[DFT (PBEsol)] α-quartz GeO₂, +3% (0001) biaxial strain, out-of-plane dimension fixed (remark: without LO-TO splitting): ω_max(Γ) = 908 cm-1 [lab value: unstrained GeO2 (P3121): highest zone-centre phonon = 960 cm⁻¹ (Raman)]
[PET-OMAD-S (machine-learned potential)] Al3AsSb2 (space group P3m1): volume = 27.0 Å³ per atom
[DFT (r2SCAN)] VS (space group P-6m2): density = 5.241 g/cm3, average nearest-neighbor distance ⟨dNN⟩ = 2.378 Å, lattice constant a = 3.143 Å, cell length c = 3.074 Å, V-site bond length averaged over the 6 nearest neighbours = 2.378 Å [lab value: VS (phase not stated): density = 4.89 g/cm³ (specific gravity)]
[DFT (PBEsol)] ordered Ta₀.₅Nb₀.₅N (space group Imm2, no. 44): computed smallest direct gap = 0.636 eV
[GLLB-SC] 3C-SiC (space group F4̄3m, no. 216), +3% (111) biaxial strain, out-of-plane dimension fixed: electron effective mass = 0.31 mₑ [lab value: unstrained SiC (3C, F-43m): electron mass = 0.32 m_e (conductivity)]
[B3LYP] GeSi3C3Sn (space group Cm), +3% uniaxial strain along [100]: computed smallest direct gap = 1.349 eV
[CHGNet 0.3.0 (machine-learned potential)] InGaO₃ (space group R3c, no. 161): volume = 11.4 Å³ per atom [lab value: InGaO3 (P63/mmc): volume = 11.42 Å³/atom (diffraction)]
[DFT (PBEsol)] Ta4C3N (space group Fmm2), +2.25% shear strain between [100] and [010]: Fermi-level density of states = 0.615 states/eV per atom, ΔE vs. the undeformed cell = 2.346 meV per atom, σ_shear = 2.995 GPa
[SevenNet-0 (machine-learned potential)] Zn₂SnGeO₆ (space group R3, no. 146): VRH shear modulus G = 29.49 GPa, polycrystalline Young's modulus (Hill) = 82.87 GPa, elastic stiffness constant C11 = 273.7 GPa, elastic stiffness constant C12 = 140.6 GPa, elastic stiffness constant C13 = 83.32 GPa, elastic stiffness constant C33 = 191.4 GPa
[DFT (PBE)] Y₄PTe₃ (space group Pm3̄m, no. 221): formation energy = -1.35 eV atom⁻¹
[DFT (r2SCAN)] Zr₂Mo₂C₃Si (space group P6₃mc, no. 186), -2% uniaxial strain parallel to [0001]: computed band gap Eg = 0.00 eV
[r2SCAN+D3(BJ)] GaP: volume = 20.3 Å³ per atom [lab value: volume = 20.24 Å³/atom (diffraction)]